compound	space group	system	experimental value	theory	remark	result
Hf3MoCo2Ge3	Amm2, no. 38	-	-	SevenNet-0 (machine-learned potential)	without LO-TO splitting	ω_max(Γ) 249 cm-1
FePdCu2	I-4m2, no. 119	spiral order, spins rotating in 120° steps	-	PBEsol	-	net magnetic moment μ 0.00 μ_B/atom
CuAg4Zn4	I4/mmm, no. 139	-	-	LDA	-	average volume per atom 14.0 Å^3/atom
AcFeO6I	P312, no. 149	-	-	PBEsol	doubtful	average volume per atom 13.7 Å^3/atom
tetragonal scheelite BVO	-	biaxial ε_∥ = +0.8%, (001) plane	-	r²SCAN+SOC	-	m_e* 1.21 mₑ
Zn2HfGeO6	R3, no. 146	-	-	r²SCAN	-	mass per unit volume 7.464 g/cm³; mean nearest-neighbor separation 1.930 Å; unit-cell parameter a 5.152 Å; cell length c 27.75 Å; mean Ge-site bond distance (CN = 6) 1.926 Å
SrZn7O8	P3m1	-	-	rigid-ion Morse (force field)	-	average volume per atom 12.7 Å^3/atom
Lu3CuO6	P-1, no. 2	-	-	HSE06	-	calculated minimum direct band gap 2.243 eV
TiPdAu6	C2/m, no. 12	-1% uniaxial strain parallel to [100]	-	SevenNet-0 (machine-learned potential)	-	average volume per atom 17.3 Å^3/atom
Co6RhNi	Pmm2, no. 25	-	-	r²SCAN	-	E_f 0.00 eV/atom
RbAuTeSe2	C2/c, no. 15	-	-	PBEsol+D3	-	average volume per atom 28.2 Å^3/atom
Mn2N (dimanganese nitride)	P-31m, no. 162	-	-	LDA (VWN)	-	net magnetic moment μ 1.29 μ_B/atom
C5H12Cl2N2Pd	P212121, no. 19	-	-	r²SCAN	doubtful	hole eff. mass (directional harmonic avg.) 4.815 mₑ
C3H5N9	P-1, no. 2	P = 3 GPa	C3H5N9 (P-1) at ambient pressure: volume 9.92 Å³/atom (150 K, diffraction)	PET-OMAD-S+D3(BJ) (machine-learned potential)	-	average volume per atom 8.2 Å^3/atom
TiV2SnS8	P2/m, no. 10	-	-	PET-OMat-S (machine-learned potential)	doubtful: it includes the strain energy of another functional's geometry	E_f -0.76 eV/atom
Na2CdSiSeS3	Cmc21, no. 36	-	-	PET-OMat-S (machine-learned potential)	-	VRH shear modulus G 11.20 GPa; Hill-averaged Young's modulus 29.32 GPa; Γ-point frequency of the computational cell's topmost phonon branch 506.8 cm-1; energy relative to the Cm ordering -2.675 meV/atom; isotropic Poisson ratio (VRH) 0.309; polycrystalline P-wave velocity 3.489 km/s
scheelite gadolinium niobate	-	biaxial ε_∥ = +2.4%, (001) plane	-	r²SCAN	-	net magnetic moment μ 1.17 μ_B/atom
Hf4Si2CO	P-3m1	-	-	optB86b-vdW	-	density of states N(E) averaged over approximately E_F ± 0.2 eV 0.353 states/eV per atom
Pb2Hg2S3Te	R3m	-	-	HSE06	-	mass per unit volume 6.619 g/cm³; mean nearest-neighbor separation 2.710 Å; unit-cell parameter a 4.258 Å; cell length c 49.81 Å; mean Hg-site bond distance (CN = 4) 2.596 Å
Na2Ba2UO2S4	P-1, no. 2	+1.2% uniaxial strain parallel to [001]	unstrained Na2Ba2UO2S4 (P-1): volume 22.92 Å³/atom (100 K, diffraction)	PET-MAD-S 1.6 (machine-learned potential)	-	average volume per atom 23.5 Å^3/atom
Cd4SnO5	I4, no. 79	-	-	MACE-MPA-0 (machine-learned potential)	-	C44 12.48 GPa; isotropic Poisson ratio (VRH) 0.403; polycrystalline P-wave velocity 4.206 km/s; polycrystalline shear wave velocity 1.698 km/s; Debye characteristic temperature from elastic data 236.0 K
LiNbO2	P63/mmc	-2.4% uniaxial strain along [11-20]	-	Hartree-Fock	-	calculated bandgap 8.22 eV
Na2MgHgF6	R3, no. 146	-	-	evGW0@r²SCAN	-	calculated bandgap 6.35 eV
cubic BaMoO3	-	-	density 7.079 g/cm³ (perovskite type, X-ray cell volume), a = 4.04 Å (perovskite type)	PBEsol	-	mass per unit volume 7.246 g/cm³; mean nearest-neighbor separation 2.171 Å; unit-cell parameter a 4.010 Å; mean Mo-site bond distance (CN = 6) 2.005 Å
C6H8As2	P21/c, no. 14	P = 2 GPa	-	rVV10	-	average volume per atom 9.6 Å^3/atom
LiHfPtGa	F-43m, no. 216	-	-	PBEsol	-	lowest optical phonon frequency at Γ (imaginary shown as negative) 156.6 cm-1; ⟨ε_∞⟩ 16.57; onset of the high-absorption region (α ≥ 10/μm) 2.077 eV; reflectance at 589 nm 54.40 %; real part of the complex refractive index at 589 nm 6.559; zero-frequency electronic refractive index (directional average) 4.070
RuCrP2	Pmc21, no. 26	-	-	SevenNet-0 (machine-learned potential)	-	lowest optical phonon frequency at Γ (imaginary shown as negative) 90.90 cm-1
ordered SnSe0.5Te0.5	Pmn21, no. 31	+2.4% uniaxial strain parallel to [100]	-	r²SCAN+rVV10	-	hole eff. mass (directional harmonic avg.) 0.193 mₑ; strain energy 2.243 meV/atom; uniaxial stress (tension positive) 0.988 GPa
Ru3CuAl6	P3m1, no. 156	-	-	LDA	-	density of states N(E) averaged over approximately E_F ± 0.2 eV 0.487 states/eV per atom
1T-titanium diselenide	P-3m1, no. 164	uniaxially strained by +1.5% along [1-100], zero transverse strain	-	LDA	-	density of states N(E) averaged over approximately E_F ± 0.2 eV 0.342 states/eV per atom; ⟨v_F⟩ 3.428 10⁵ m/s
NaBSe2	I-42d, no. 122	lattice parameters set to AgBSe2 values	-	r²SCAN	-	calculated bandgap 3.09 eV
ZnSnSb2 (zinc tin antimonide)	I-42d, no. 122	-	-	PET-OMat-S (machine-learned potential)	-	average volume per atom 32.8 Å^3/atom